DFT results

Compound & Space group & Method & Remark & Result & measured \\
\hline
tetragonal V₆CoGa & P4/mmm & r2SCAN & the magnetic order is undecided & largest atomic moment 1.39 μB; magnetisation 0.11 T; size of the spin polarisation at Fermi level 2 %; lead of parallel spins over the best other order -9 meV per magnetic atom & - \\
trigonal Ta₆V₃O₁₁ & P3̄m1 & r²SCAN+U & - & largest atomic moment 2.18 μB; magnetisation 0.00 T; lead of parallel spins over the best other order -143 meV per magnetic atom & - \\
monoclinic Ca₄ZrN₃ & P2₁/m & r2SCAN & - & largest atomic moment 0.02 μB; magnetisation 0.03 T; size of the spin polarisation at Fermi level 4 % & - \\
trigonal K₃Na₃CaMn₁₂Ga₄As₁₂Te₄ & P3̄m1 & r2SCAN & - & largest atomic moment 4.07 μB; magnetisation 0.00 T; lead of parallel spins over the best other order -279.6 meV per magnetic atom & - \\
rhombohedral AlCr(BO₃)₂ & R3̄ & r²SCAN+U & the magnetic order is undecided & largest atomic moment 2.49 μB; magnetisation 0.42 T; lead of parallel spins over the best other order 0.0 meV per magnetic atom & - \\
tetragonal FeIr & P4/mmm & r2SCAN & - & largest atomic moment 3.22 μB; magnetisation 0.00 T; size of the spin polarisation at Fermi level 0.00 %; lead of parallel spins over the best other order -120 meV per magnetic atom & - \\
Na2PbNiO4 & C2/c & r2SCAN & - & largest atomic moment 1.61 μB; magnetisation 0.00 T; lead of parallel spins over the best other order -1 meV per magnetic atom & - \\
tetragonal LiFe₂CrRh₂O₈ & P4₃2₁2 & r²SCAN+U & - & largest atomic moment 3.73 μB; magnetisation 0.56 T; lead of parallel spins over the best other order -61 meV per magnetic atom & - \\
monoclinic LiYVWO₆ & P2₁ & r²SCAN+U & - & largest atomic moment 2.06 μB; magnetisation 0.00 T; lead of parallel spins over the best other order -6 meV per magnetic atom & - \\
NdCrB4 & Cmmm & r2SCAN & 4f moments left out & largest atomic moment 1.85 μB; magnetisation 0.00 T; size of the spin polarisation at Fermi level 0.00 %; lead of parallel spins over the best other order -269 meV per magnetic atom & - \\
orthorhombic Fe₂MoO₆ & Pbcn & r²SCAN+U & - & largest atomic moment 3.93 μB; magnetisation 0.00 T; lead of parallel spins over the best other order -101 meV per magnetic atom & - \\
monoclinic SrCaVMoO₆ & P2₁ & r2SCAN & - & largest atomic moment 1.36 μB; magnetisation 0.00 T; size of the spin polarisation at Fermi level 0.00 %; lead of parallel spins over the best other order -153 meV per magnetic atom & - \\
wilkmanite (Ni₃Se₄) & C2/m & r²SCAN+rVV10 & - & largest atomic moment 0.83 μB; magnetisation 0.04 T; size of the spin polarisation at Fermi level 33 % & - \\
Co2Pd3O9 & P-1 & r2SCAN & - & largest atomic moment 0.06 μB; magnetisation 0.00 T; lead of parallel spins over the best other order -21 meV per magnetic atom & - \\
Mo8O15N & P1 & r2SCAN & the magnetic order is undecided & largest atomic moment 0.28 μB; magnetisation 0.03 T; size of the spin polarisation at Fermi level 17 %; lead of parallel spins over the best other order -5 meV per magnetic atom & - \\
orthorhombic Gd₂WO₆ & P2₁2₁2₁ & r2SCAN & the magnetic order is undecided & largest atomic moment 6.87 μB; magnetisation 0.00 T; lead of parallel spins over the best other order -1 meV per magnetic atom & - \\
orthorhombic NiPd₃O₄ & Fmmm & r²SCAN+U & - & largest atomic moment 1.60 μB; magnetisation 0.00 T; size of the spin polarisation at Fermi level 0.00 %; lead of parallel spins over the best other order -16.1 meV per magnetic atom & - \\
ZnCr2N3 & Immm & r2SCAN & - & largest atomic moment 2.11 μB; magnetisation 0.00 T; size of the spin polarisation at Fermi level 0.00 %; lead of parallel spins over the best other order -26 meV per magnetic atom & - \\
LiCa2NiN2 & P-4m2 & r2SCAN & the magnetic order is undecided & largest atomic moment 0.73 μB; magnetisation 0.13 T; size of the spin polarisation at Fermi level 73 %; lead of parallel spins over the best other order 0.0 meV per magnetic atom & - \\
monoclinic Li₂CoMnV₂(BO₃)₄ & P2 & r2SCAN & - & largest atomic moment 4.12 μB; magnetisation 0.00 T; lead of parallel spins over the best other order -20 meV per magnetic atom & - \\
trigonal Nb₂V₄O₉ & P3̄c1 & r²SCAN+U & - & largest atomic moment 1.93 μB; magnetisation 0.00 T; lead of parallel spins over the best other order -241 meV per magnetic atom & - \\
monoclinic MgNi₃O₆ & C2/m & r2SCAN & the magnetic order is undecided & largest atomic moment 0.87 μB; magnetisation 0.23 T; size of the spin polarisation at Fermi level 100 %; lead of parallel spins over the best other order 3 meV per magnetic atom & - \\
triclinic Ti₄O₇ & P1 & r²SCAN+U & - & largest atomic moment 0.62 μB; magnetisation 0.00 T; lead of parallel spins over the best other order -2 meV per magnetic atom & - \\
tetragonal MgTi₃O & P4/mmm & r2SCAN & - & largest atomic moment 0.60 μB; magnetisation 0.00 T; size of the spin polarisation at Fermi level 0.00 %; lead of parallel spins over the best other order -6 meV per magnetic atom & - \\
tetragonal ordered Ta₀.₅Nb₀.₅MnCo₂ & P4/mmm & r2SCAN & - & largest atomic moment 3.57 μB; magnetisation 1.33 T; size of the spin polarisation at Fermi level 85 %; lead of parallel spins over the best other order 109 meV per magnetic atom & - \\
tetragonal LiCuMn₅Te₈ & P4̄2m & r2SCAN & - & largest atomic moment 4.21 μB; magnetisation 0.54 T; size of the spin polarisation at Fermi level 100 %; lead of parallel spins over the best other order 28 meV per magnetic atom & - \\
tetragonal Zr₃Al₂ & P4₂/mnm & r2SCAN & the magnetic order is undecided & largest atomic moment 0.09 μB; magnetisation 0.03 T; size of the spin polarisation at Fermi level 8 %; lead of parallel spins over the best other order 1 meV per magnetic atom & - \\
LiFeAs & P4/nmm & r2SCAN & - & largest atomic moment 2.82 μB; magnetisation 0.00 T; size of the spin polarisation at Fermi level 0.00 %; lead of parallel spins over the best other order -124.4 meV per magnetic atom & - \\
tetragonal Cu₂SiO₄ & I4₁/amd & r²SCAN+U & - & largest atomic moment 0.71 μB; magnetisation 0.00 T; lead of parallel spins over the best other order -7 meV per magnetic atom & - \\
L10 MnPt & - & r2SCAN & - & largest atomic moment 4.05 μB; magnetisation 0.00 T; size of the spin polarisation at Fermi level 0.00 %; lead of parallel spins over the best other order -182 meV per magnetic atom & ordered moment 4.3 μB (powder, for Mn, 295 K, neutron diffraction) \\
Co3Mn5O9 & P21 & r²SCAN+U & - & largest atomic moment 4.01 μB; magnetisation 0.35 T; lead of parallel spins over the best other order -95 meV per magnetic atom & - \\
orthorhombic Ni₂(SeO₃)Cl₂ & Pnma & r²SCAN+U & - & largest atomic moment 1.67 μB; magnetisation 0.00 T; lead of parallel spins over the best other order -11 meV per magnetic atom & - \\